BeCd2ZnSe4 (R3m)
functional: HISS+SOC
theoretical band gap: 2.16 eV

Zr2CoSi2 (C2/m), -3% axial strain along [100] at fixed cross-section
functional: r2SCAN
lowest q = 0 optical phonon frequency ν_opt (minus sign if imaginary): 118.1 cm-1

CsPd2H (Fd-3m)
functional: PBEsol
remark: without LO-TO splitting
top zone-centre optical mode: 1153 cm-1

BaSe3 (Pc)
functional: MS-PBEl
remark: doubtful: it relaxed to a cell whose proportions differ from the given one's by over 8%
theoretical direct gap E_g,dir: 1.200 eV
experiment: BaSe3 (P-421m): smallest direct gap = 1.7 eV (powder, optical absorption edge)

CsH2I (Pmmn), +0.8% biaxial strain parallel to (001)
functional: r2SCAN
strain energy: 0.203 meV per atom
mean biaxial stress (tension positive): 0.127 GPa

Heusler TiFe2Sn (Fm-3m)
functional: MACE-MPA-0 (machine-learned potential)
remark: without LO-TO splitting
top zone-centre optical mode: 244 cm-1

TiTaWPt (P4mm)
functional: r2SCAN
theoretical band gap: 0.00 eV

ordered Ge0.25Si0.75 (P3m1), +2.4% biaxial strain in (0001), no Poisson relaxation
functional: r2SCAN
theoretical band gap: 0.60 eV

Zn4SSe2Te (P-4m2)
functional: PBEsol
heat of formation: -0.61 eV per atom

FeAsTe (P21/c), ε_[010] = -1%, uniaxial
functional: PET-OMat-S (machine-learned potential)
remark: without LO-TO splitting
top zone-centre optical mode: 318 cm-1

Lu6N3S2O (C2/m)
functional: r2SCAN+rVV10
heat of formation: -2.28 eV per atom

HfZr2VN4 (Pmmm)
functional: PBEsol
atomic volume: 11.0 Å^3/atom

Ti6SiSn2 (P-62m)
functional: PBEsol
atomic volume: 17.4 Å^3/atom

Zr4Cu3PdAl4 (P2/m)
functional: PBEsol
density of states within about 0.4 eV of the Fermi energy: 0.870 states/eV per atom
DOS spin polarization near E_F: 1.70 %
VRH shear modulus G: 73.12 GPa
Young's modulus E in the Hill approximation: 185.6 GPa
highest Γ-point phonon frequency of the simulation cell: 432.3 cm-1
maximum local spin moment: 0.451 μB

TaCu3 (Pm-3m)
functional: SevenNet-l3i5 (machine-learned potential)
heat of formation: 0.24 eV per atom

ordered SbSe1.5S0.5 (Cm)
functional: rVV10
remark: doubtful
harmonic mean of the directional hole effective masses: 0.995 m₀